DFT results

Compound	Symmetry	Case	Method	Remark	Result	observed
Ga$_{2}$AlBN$_{2}$P$_{2}$	Pm	-	SCAN	-	calculated band gap 0.33 eV	-
wurtzite GaP	P63mc	(10-10) surface, 6.7 Å film	HSE06@PBE	-	valence band maximum below the vacuum level 5.78 eV	GaP (F-43m): ionisation energy 6.01 eV
Mo$_{2}$S$_{3}$Te	P3m1	neutral S self-interstitial, 24-atom cell	r²SCANh	-	calculated largest gap near E$_{F}$ 0.482 eV; calculated HOMO-LUMO gap 0.482 eV	-
GeSb$_{2}$Te$_{4}$ (GST-124)	R$\bar{3}$m	neutral Te on the Sb site, 28-atom cell	r²SCAN	-	mean outward relaxation of the nearest neighbours around the defect 0.047 angstrom; maximum change in position of a host atom 0.178 angstrom	-
Al$_{2}$CS	P3m1	Si incorporated on the Al sublattice (4-fold site), 1 in 18	PET-OMat-S+D3(BJ) (machine-learned potential)	-	substitution energy E$_{sub}$ 1.48 eV	-
HfSiC$_{2}$	R3m	-	PBEsol	-	formation energy -0.03 eV/atom	-
HfSSe	P3m1	nanosheet, 4 layers	PBE+D3(BJ)	doubtful	electron affinity χ 5.15 eV	-
NaLi$_{3}$Ga$_{4}$S$_{8}$	P$\bar{4}$	-	PET-MAD-S 1.6 (machine-learned potential)	-	formation energy -1.19 eV/atom	-
MgZnO$_{2}$(10$\bar{1}$0) slab	R$\bar{3}$m	3.5 Å film	PBE+D3(BJ)	-	valence band maximum below the vacuum level 5.11 eV	-
YTaSe3S3	Pm, #6	-	r²SCAN+D3(BJ)	-	ρ$_{calc}$ 5.676 g cm⁻³; average nearest-neighbor distance 2.432 angstrom; a 5.240 angstrom; cell parameter along the b axis 3.623 angstrom; c 9.379 angstrom; angle between the a and c axes of the conventional cell 97.88 degrees	-
beta-Ga2O3	C2/m	N substituting for O (site 3 of 3), 8.33% N	HSE06@PBE	doubtful	calculated largest gap near E$_{F}$ 2.909 eV	undoped Ga2O3 (C2/m): band gap 4.9 eV (bulk)
WMo3Te8	P-6m2	neutral Te vacancy (site 1 of 4), 36-atom cell	r²SCAN	-	net spin magnetisation per cell 2 μB; maximum atom-resolved spin moment 0.621 μB	-
Ga$_{3}$Al$_{2}$Sb$_{5}$	Cm	Cd incorporated on the Ga sublattice (site 2 of 3), 1 in 9	MACE-MPA-0 (machine-learned potential)	-	substitution energy E$_{sub}$ 0.38 eV	-
Sb$_{4}$Se$_{3}$Te$_{3}$	Pm	neutral Te on the Se site (site 1 of 6), 40-atom cell, from the pure elements	r²SCAN+D3(BJ)-ATM	doubtful: it includes the strain energy of another functional's geometry	defect formation energy 0.33 eV	-
AlBAsSb	R3m	neutral interstitial H, 28-atom cell	r²SCAN	-	net spin magnetisation per cell 1 μB; maximum atom-resolved spin moment 0.269 μB	-
Zr$_{2}$N	P4$_{2}$/mnm	C incorporated on the N sublattice, 1 in 8	r²SCAN	-	substitution energy E$_{sub}$ 1.97 eV	-
IrAgSi$_{2}$(100) slab	Pmn2$_{1}$	5.4 Å film	PBEsol	-	average nearest-neighbor distance 2.362 angstrom; z$_{max}$ − z$_{min}$ of the slab's atomic positions 3.887 angstrom; shortest nearest-neighbor distance 2.309 angstrom	-
beta-GaSe	P63/mmc	sheet, 2 layers	LDA	-	valence band maximum below the vacuum level 5.71 eV	GaSe (phase not stated): ionisation energy 5.4 eV
PtAu	P4/mmm	-	PBE	doubtful	average DOS within approximately ±0.4 eV of the Fermi level 0.797 states/eV per atom	-
cubic double perovskite Ba$_{2}$CaMoO$_{6}$(110) slab	-	11.8 Å film	r²SCAN	-	surface energy σ 1.00 J m⁻²	-
Li$_{2}$MgPb(0001) slab	P6$_{3}$/mmc	13.0 Å film	PBE	doubtful: it includes the strain energy of another functional's geometry	surface energy σ 0.31 J m⁻²	-
Li$_{2}$SnN$_{2}$(10$\bar{1}$1) slab	P$\bar{3}$m1	7.5 Å film	PBE+D3(BJ)	doubtful: it includes the strain energy of another functional's geometry	surface energy σ 1.79 J m⁻²	-
BN (boron nitride)	P$\bar{6}$m2	nanosheet, 1 layer	LDA	-	energy of cleavage 0.16 J m⁻²	-
half-Heusler NiMnSb	-	neutral vacancy on the Ni sublattice, 24-atom cell, from the pure elements	PET-OMat-S (machine-learned potential)	-	defect formation energy 1.25 eV	-
2H-barium manganese trioxide	P6$_{3}$/mmc	-	PBE+U	not the ground state	maximum atom-resolved spin moment 3.007 μB	ordered moment 1.31 μB (for Mn, 1.7 K, neutron powder diffraction)
ZrRuO$_{4}$	Cmmm	neutral vacancy on the Ru sublattice, 24-atom cell, from the pure elements	PBE	-	defect formation energy 3.82 eV	-
MgZn$_{4}$O$_{5}$	Imm2	-	PBEsol	-	a 3.229 angstrom; cell parameter along the b axis 16.10 angstrom; c 4.538 angstrom	-
TaSiC2	P-4m2	-	PBE	doubtful: the cell and its end members may not have kept one structure	SiC–TaC mixing energy (F$\bar{4}$3m endmembers as reference) 377.4 meV/atom	-
Zr$_{2}$PtNi	P2$_{1}$/m	-	MACE-MPA-0 (machine-learned potential)	-	Voigt–Reuss–Hill shear modulus 41.55 GPa; Hill-averaged Young's modulus 113.0 GPa	-
TiTaGeSi$_{3}$(100) slab	C2	8.5 Å film	PBE	-	vacuum work function 4.24 eV	-
GeSb$_{2}$Se$_{4}$	R3m	neutral Se on the Sb site (site 1 of 2), 28-atom cell, from the pure elements	PBEsol	doubtful: it includes the strain energy of another functional's geometry	defect formation energy 1.29 eV	-
Zr$_{2}$CSn MAX phase(11$\bar{2}$0) slab	-	5.0 Å film	r²SCAN	-	calculated band gap 0.00 eV	-